First-principles data

[DFT-r2SCAN] RuNb4 (02-21) in R-3m, no. 166: WF = 3.74 eV
[DFT-r2SCAN] LiKSe in P4/nmm, no. 129: compression modulus = 26 GPa
[r²SCAN with the coupling to phonons] AlNbTiC in P-3m1, no. 164: Sommerfeld coefficient γ (r2SCAN, SOC-corrected where applicable) = 2.93 mJ/(mol K²)
[the Boltzmann equation for a metal (r²SCAN, scaled by Ziman's formula, with PBEsol's spin-orbit correction)] HgSc2N in Cmcm, no. 63: r2SCAN Ziman electron-phonon resistivity at 77 K, SOC-corrected where applicable = 4.76 micro-ohm cm
[HSE06+D3] SnNaP in P63mc, no. 186: net magnetic moment μ = 0.00 Bohr magnetons per atom
[DFT-r2SCAN] NbSc5N4 in C2/m, no. 12: ΔH_f = -1.58 eV per atom
[r²SCAN+rVV10, from the optical spectrum] Pd3Se2 in R32, wavelength: 550, thickness: 10: intraband plasma energy ħω_p = 3.48 eV
[r²SCAN+rVV10, harmonic] V2O5 in P4/n, no. 85: lowest zone-center optical phonon frequency from r2SCAN (imaginary modes shown as negative) = 105 cm⁻¹, max. phonon frequency at q = 0 (r2SCAN, without NAC) = 1019 cm⁻¹, lowest cell-doubling phonon frequency (r2SCAN, negative if imaginary) = 70 cm⁻¹, wavenumber of the largest imaginary mode at the r²SCAN level (written as negative, 0 if absent) = 0 cm⁻¹, highest r2SCAN phonon frequency = 1071 cm⁻¹, avg. phonon freq. (DFT, r2SCAN) = 413 cm⁻¹ [experiment: V2O5 (layered V2O5 (PDF 41-1426), Pmmn): highest zone-centre phonon = 996 cm⁻¹ (powder, operando Raman spectroscopy)]
[Boltzmann equation in r²SCAN] HoWB4 in Pbam: proportion of κ_L due to wave-like phonon tunnelling at 300 K (Boltzmann equation, r2SCAN) = 0.72 %, ratio of κ_L in the most conductive direction to that in the least conductive at 300 K (Boltzmann transport, r²SCAN) = 1.37, κ_lat along the lowest-conductivity axis (T = 300 K, BTE, r²SCAN) = 33.25 W/m-K, mean ratio of phonon line width to phonon frequency at 300 K (DFT-BTE, r2SCAN) = 0.35 %, average κ_L (r2SCAN, 300 K) = 38.8 W/m-K
[DFT-r2SCAN] VAgRb2S4 in Fddd, no. 70: cell volume per atom = 28.6 Å³/atom [experiment: volume = 28.16 Å³/atom (diffraction)]
[Boltzmann equation in the hybrid HSE06] Sr2CuTeO6 in I4/m: κ_C/(κ_P + κ_C) at 300 K (phonon BTE, HSE06) = 18.80 %, mode-averaged relative phonon linewidth ⟨Γ/ω⟩ (HSE06 + BTE, 300 K) = 5.43 %
[DFT-r2SCAN] Ga3Fe13 in Pm-3m, no. 221: cell volume per atom = 12.0 Å³/atom